{"formula": "Cu2AlBSe4", "sg": "I-4", "case": "-3% uniaxial strain along [001]", "xc": "HSE06", "average volume per atom [Å³/atom]": 19}
{"formula": "hexagonal Ga2PdPtZr2", "sg": "P-6m2, No. 187", "xc": "LDA", "density of states within about 0.2 eV of the Fermi energy [states/eV per atom]": 0.541}
{"formula": "CeCuGe", "sg": "P63/mmc", "xc": "PBEsol", "degree of spin polarisation around EF [%]": 74.38, "maximum site-projected spin moment [μ_B]": 0.682, "measured": "ordered moment = 1.11 μB (for Ce, 1.5 K, neutron powder diffraction)"}
{"formula": "tetragonal Ca3EuZn2", "sg": "P4mm, No. 99", "xc": "PET-OMat-S (machine-learned potential)", "bulk modulus [GPa]": 22}